DFT results

Compound & Space group & System & Functional & Remark & Result & observed \\
\hline
MoSSe & Cm & Br substitutional on S (site 1 of 4), 12.5% Br-doped & DFT (LDA) & doubtful & net spin moment of the cell 0.001 μB; largest spin moment on one atom 0.000 μB & - \\
GaAlN2 & P3m1 & neutral Al vacancy, 36-atom cell & DFT-PBE & - & mean outward shift of the defect site's first shell of neighbours 0.242 Å; largest shift of a host atom 0.258 Å & - \\
BiSn & - & thin (100)-oriented layer, thickness of about 9 Å, with substitution of the outermost Sn by Ge & DFT-r2SCAN & - & work function 4.33 eV & - \\
SSeSn & C2/m & atomically thin sheet, number of layers: 2 & PBEsol+D3(BJ) & - & ionization energy 6.20 eV & - \\
O$_4$TaY & I$\bar{4}$m2 & (100) surface, t$_{film}$ = 8.0 Å & DFT-HSE06 & - & electron affinity 2.61 eV & - \\
Cl$_3$PSc$_2$ & P4/mmm & Se substitutional on P, 1-in-4 replacement & DFT-PBE & - & lattice constant a 5.257 Å; lattice constant c 5.001 Å; mean distance from the doped site to its 4 nearest neighbours 2.741 Å; change in volume per atom 1.075 % & - \\
N$_4$Zr$_3$ & Fd$\bar{3}$m & - & PET-MAD-S 1.6 (machine-learned potential) & - & formation energy -1.85 eV per atom & - \\
Ge$_4$N$_4$OS & Cm & neutral vacant Ge site (4-fold site), vs. pure elements, 30 atoms/cell & PET-OMat-S (machine-learned potential) & - & formation energy 9.32 eV & - \\
ordered GaTe$_{0.25}$Se$_{0.5}$S$_{0.25}$ & P3m1 & Bi substitutional on Te, 1-in-4 replacement & PBE+D3(BJ) & doubtful: the moment doesn't fit the electron count, so bands are partly filled on this k-mesh & net spin moment of the cell 0.559 μB; largest spin moment on one atom 0.140 μB & - \\
CrHf$_4$N$_5$ & I4/m & - & DFT-PBEsol & - & lattice constant a 6.988 Å; lattice constant c 4.456 Å & - \\
InBF4 & Pnma & neutral F vacancy (site 1 of 3), 24-atom cell & revTPSS & - & net spin moment of the cell 1 μB; largest spin moment on one atom 0.212 μB & - \\
WC-type NNb & - & - & DFT-PBE & - & volume 10.9 Å³ per atom & volume = 10.44 Å³/atom (diffraction) \\
MnP-type NiSi & - & (001) surface, t$_{film}$ = 11.1 Å & DFT-PBEsol & - & mean distance to the nearest neighbour 2.261 Å; distance between the film's outermost nuclei 9.716 Å; shortest distance between two atoms 2.230 Å & - \\
AlInN$_4$ScY & Pmm2 & - & DFT-PBE & - & electron effective mass 0.47 electron masses & - \\
ordered W$_{0.25}$Mo$_{0.75}$S$_2$ & Pm & atomically thin sheet, number of layers: 2 & DFT-r2SCAN & doubtful & ionization energy 5.48 eV & - \\
marcasite-type As$_2$Ni & - & (001) surface, t$_{film}$ = 8.9 Å & WC & - & work function 4.89 eV & - \\